DFT results

Pt$_{3}$Pd (I4/mmm, No. 139), +1.5% (001) biaxial strain / r2SCAN meta-GGA (remark: without LO-TO splitting) / maximum zone-center phonon frequency (no LO-TO splitting) 200 1/cm
TaMo$_{8}$ (I4/mmm, No. 139), at a pressure of 3 GPa / DFT (PBEsol) (remark: without LO-TO splitting) / maximum zone-center phonon frequency (no LO-TO splitting) 279 1/cm
Y2ZnIn (P4/mmm), +2.4% uniaxial strain along [001] / r2SCAN meta-GGA (remark: without LO-TO splitting) / maximum zone-center phonon frequency (no LO-TO splitting) 149 1/cm
ordered Fe$_{3}$Al$_{0.5}$Ga$_{0.5}$Si$_{2}$ (I4/mmm, No. 139), uniaxial ε_[001] = +3%, ε$_{⊥}$ = 0 / DFT (PBEsol) (remark: without LO-TO splitting) / maximum zone-center phonon frequency (no LO-TO splitting) 407 1/cm
ZnAg6Al (P-6m2) / MACE-MPA-0 (machine-learned potential) (remark: without LO-TO splitting) / maximum zone-center phonon frequency (no LO-TO splitting) 194 1/cm
C$_{5}$P$_{4}$ (R3c, No. 161), at a pressure of 1 GPa / r2SCAN+D3(BJ) (remark: without LO-TO splitting) / maximum zone-center phonon frequency (no LO-TO splitting) 1558 1/cm
ordered MgPb$_{2}$Te$_{0.5}$S$_{0.5}$Se$_{2}$ (C2/m, No. 12) / PET-MAD-S 1.6 (machine-learned potential) (remark: without LO-TO splitting) / maximum zone-center phonon frequency (no LO-TO splitting) 208 1/cm
Al2Ga2SbAs3 (Pmm2), +0.75% biaxial strain in the (001) plane / r2SCAN meta-GGA (remark: without LO-TO splitting) / maximum zone-center phonon frequency (no LO-TO splitting) 372 1/cm
wurtzite BeO (P63mc), -1.5% uniaxial strain along [0001] / r2SCAN meta-GGA (remark: without LO-TO splitting) / maximum zone-center phonon frequency (no LO-TO splitting) 895 1/cm [experiment: unstrained BeO (bromellite, P63mc): highest zone-centre phonon 1097 cm⁻¹ (Raman)]
Pt7Sb (Fm-3m) / PET-OMat-S (machine-learned potential) (remark: without LO-TO splitting) / maximum zone-center phonon frequency (no LO-TO splitting) 175 1/cm
infinite-layer SrCuO2 (P4/mmm) / MACE-MPA-0 (machine-learned potential) (remark: without LO-TO splitting) / maximum zone-center phonon frequency (no LO-TO splitting) 482 1/cm [experiment: SrCuO2 (Cmcm): highest zone-centre phonon 580 cm⁻¹ (single crystal, polarized far-infrared reflectivity fit)]
RbLuS2 (P63/mmc) / HSE06 hybrid DFT (remark: without LO-TO splitting) / maximum zone-center phonon frequency (no LO-TO splitting) 291 1/cm
In$_{2}$Te$_{5}$ (diindium pentatelluride) (C2/m, No. 12), under uniaxial strain of +1.5% in the [010] direction / r2SCAN+D3(BJ) (remark: without LO-TO splitting) / maximum zone-center phonon frequency (no LO-TO splitting) 202 1/cm
CsRbPtH$_{2}$ (R3m, No. 160) / MACE-MPA-0+D3(BJ) (machine-learned potential) (remark: without LO-TO splitting) / maximum zone-center phonon frequency (no LO-TO splitting) 2033 1/cm
Li$_{3}$YAs$_{2}$ (P$\bar{3}$m1, No. 164) / PET-OMat-S (machine-learned potential) (remark: without LO-TO splitting) / maximum zone-center phonon frequency (no LO-TO splitting) 437 1/cm
Cr$_{4}$Ru (I4/m, No. 87), -2% (001) biaxial strain / r2SCAN meta-GGA (remark: without LO-TO splitting) / maximum zone-center phonon frequency (no LO-TO splitting) 338 1/cm